Simulation summary

ThAl in Cmcm (+1.2% uniaxial strain along [100]) was studied in GGA-PBEsol, where its volume equals 26.0 Å³/atom.
Within GGA-PBEsol, BeHg4SeTe4 in #160 is found to have a volume of 31.0 Å³/atom.
When unstrained GaLiO2 (Pna21) is measured, the volume is 10.75 Å³/atom (diffraction). GaLiO2 in #123 (ε_[001] = +1.6%, uniaxial) was studied in PBEsol+D3(BJ), where its volume equals 8.4 Å³/atom.
Within SevenNet-l3i5+D3(BJ) (machine-learned potential), WMoS3Se in P3m1 (-1.5% biaxial strain in the (0001) plane) is found to have a volume of 17.6 Å³/atom.
Within GGA-PBEsol, Hf2Nb2Mo2C5 in Cm (+1.6% biaxial strain in the (001) plane) is found to have a volume of 12.3 Å³/atom.
Within GGA-PBEsol, Zn2Al3 in C2/m (+2% biaxial strain in the (100) plane) is found to have a volume of 15.8 Å³/atom.
O4Pb2Ti in #139 was studied in WC, where its volume equals 14.0 Å³/atom.
AlGaP2 in #115 was studied in r²SCAN+rVV10, where its volume equals 20.2 Å³/atom.
Experimentally, unstrained O3PbRb2 (Cmc21) has a volume of 20.34 Å³/atom (diffraction). O3PbRb2 in #36 (ε_biax = -3% in the (001) plane) was studied in PET-MAD-S 1.6 (machine-learned potential), where its volume equals 19.6 Å³/atom.
Within GGA-PBEsol, TaZr in #221 is found to have a volume of 19.6 Å³/atom.
Within GGA-PBEsol, GeSi7 in #38 is found to have a volume of 20.4 Å³/atom.
As measured, GaP (F-43m) has a volume of 20.24 Å³/atom (diffraction). Within RPBE, rock-salt GaP in Fm-3m is found to have a volume of 17.7 Å³/atom.
Within GGA-PBEsol, YNi2B2C in I4/mmm is found to have a volume of 10.6 Å³/atom.
Within PET-OMat-S (machine-learned potential), CoFePd2 in #216 is found to have a volume of 13.8 Å³/atom.
When unstrained SiO2 (C2/c) is measured, the volume is 17.22 Å³/atom (diffraction). SiO2 in C2/c (-0.8% uniaxial strain along [001]) was studied in BKS (force field) (remark: doubtful: it relaxed to a cell whose proportions differ from the given one's by over 8%), where its volume equals 13.1 Å³/atom.
Within GGA-PBE, Lu2Co2Al in Fdd2 is found to have a volume of 17.7 Å³/atom.
Experimentally, AsNb (I41md) has a volume of 17.39 Å³/atom (diffraction). AsNb in #194 was studied in TPSS, where its volume equals 17.6 Å³/atom.
Experiment gives PbSe (Fm-3m) a volume of 28.71 Å³/atom (diffraction). PbSe in #63 was studied in rev-vdW-DF2, where its volume equals 28.7 Å³/atom.
In experiments on BaO3Ti (Amm2) at ambient pressure, the volume is 12.87 Å³/atom (diffraction). Within GGA-PBE, orthorhombic BaO3Ti (3 GPa) is found to have a volume of 13.1 Å³/atom.
CSi3 in #115 was studied in GGA-PBE, where its volume equals 14.8 Å³/atom.
Experimentally, OsSi (P213) has a volume of 13.22 Å³/atom (diffraction). OsSi in P63/mmc (started as NiAs type) was studied in PET-OMAD-S (machine-learned potential), where its volume equals 14.4 Å³/atom.
Within r²SCAN, Ga3S4Sb in #139 (ε_biax = -4.5% in the (001) plane) is found to have a volume of 18.7 Å³/atom.
In the lab, Li3Pb (Fm-3m) shows a volume of 18.69 Å³/atom (diffraction). Within PW91, Li3Pb in #225 is found to have a volume of 18.8 Å³/atom.
Within GGA-PBEsol, HfTiN in Cmmm (-2% uniaxial strain along [010]) is found to have a volume of 13.4 Å³/atom.
K2Be2AsBi in P-6m2 was studied in GGA-PBEsol, where its volume equals 25.6 Å³/atom.
Within GGA-PBE, CrMoO6 in #99 (remark: doubtful: it relaxed to a cell whose proportions differ from the given one's by over 8%) is found to have a volume of 14.9 Å³/atom.
Within r²SCAN, CGe7 in #215 is found to have a volume of 19.8 Å³/atom.
CaC2-type C2Lu in #139 was studied in MACE-MPA-0 (machine-learned potential), where its volume equals 12.7 Å³/atom.
Within DFT-LDA, layered perovskite F4K2Mn is found to have a volume of 15.1 Å³/atom.
Within GGA-PBE, Mg2Zn2S3Se in P1 (P1 order with 50% unlike pairs) (remark: doubtful: it relaxed to a cell whose proportions differ from the given one's by over 8%) is found to have a volume of 22.4 Å³/atom.
BaCa2O9Ti3 in #65 (6 GPa) was studied in MACE-MPA-0 (machine-learned potential), where its volume equals 11.8 Å³/atom.
KLiNb2S6 in R32 was studied in GGA-PBEsol, where its volume equals 20.5 Å³/atom.